orthorhombic O₄VW (Cmmm, orthorhombic), AFM stacking of FM (110) layers by DFT (PBE) -> density of states within about 0.4 eV of the Fermi level 0.472 states/eV per atom, largest spin moment on one atom 1.614 μB, energy relative to the ferromagnetic start -26.03 meV per V atom
cubic MoRu (Pm-3m, cubic) by rSCAN (remark: doubtful: it includes the strain energy of another functional's geometry) -> energy relative to the P-3m1 structure 160.9 meV/atom
trigonal Cl₂Cu (P-3m1, trigonal) by PBE+D3(BJ) -> density 3.778 g/cm³, mean distance to the nearest neighbour 2.421 Å, lattice constant a 3.497 Å, lattice constant c 5.581 Å, shortest distance from Cu to another atom 2.421 Å; vs experiment: Cl2Cu (phase not stated): density = 3.4 g/cm³ (monoclinic)
rhombohedral AlGa₂O₆Sc (R-3, rhombohedral) by DFT (PBEsol) (remark: without LO-TO splitting) -> highest zone-center phonon 683 cm⁻¹
monoclinic Cr₃KO₈ (C2/m, monoclinic), AFM stacking of FM (010) layers by DFT (PBE) -> magnetic moment 0.00 μB per atom
hexagonal-diamond Ge (P63/mmc), +1.2% biaxial strain in the (0001) plane by GFN1-xTB (tight binding) -> volume 24.8 Å³ per atom; vs experiment: unstrained Ge (Fd-3m): volume = 22.63 Å³/atom (298 K, diffraction)
tetragonal O₃PbTi, under biaxial strain of +1.2% in the (100) plane by GW (G0W0@PBE) -> calculated smallest direct gap 3.881 eV
cubic ordered Rb₀.₅K₀.₅Au (Fm-3m, cubic), under 4 GPa by MACE-MPA-0 (machine-learned potential) (remark: without LO-TO splitting) -> highest zone-center phonon 131 cm⁻¹
monoclinic Cd₆SSe₂Te₃ (Cm, monoclinic), under biaxial strain of -0.75% in the (001) plane by HSE06@PBE -> calculated band gap 0.94 eV
ZrZnP (P-62m), on the lattice of ZrCoP by DFT (PBE) -> density of states within about 0.2 eV of the Fermi level 0.464 states/eV per atom
tetragonal Co₃Ir₃MoTi (P-4m2, tetragonal), under biaxial strain of +2% in the (001) plane by PET-MAD-S 1.6 (machine-learned potential) -> energy relative to the unstrained cell 13.55 meV/atom, mean in-plane stress, positive in tension 8.082 GPa
hexagonal NNb (P-62m, hexagonal) by PET-OMAD-S (machine-learned potential) -> energy relative to the WC type structure 57.95 meV/atom
trigonal C₂Mo₃N₂Nb (P3m1, trigonal), under biaxial strain of +1.2% in the (0001) plane by r²SCAN+D3(BJ) -> volume 10.5 Å³ per atom
TlPbBr3 (Pm-3m) by DFT (PBE) -> lowest optical phonon at the zone centre (negative if imaginary) -42.23 cm⁻¹
tetragonal AsB₃P₂ (I-4m2, tetragonal), uniaxial strain ∥ [100]: -0.5% by DFT (PBEsol) (remark: without LO-TO splitting) -> highest zone-center phonon 785 cm⁻¹
tetragonal BaO₃Ti by SevenNet-0 (machine-learned potential) -> energy relative to the Pm-3m structure -12.15 meV/atom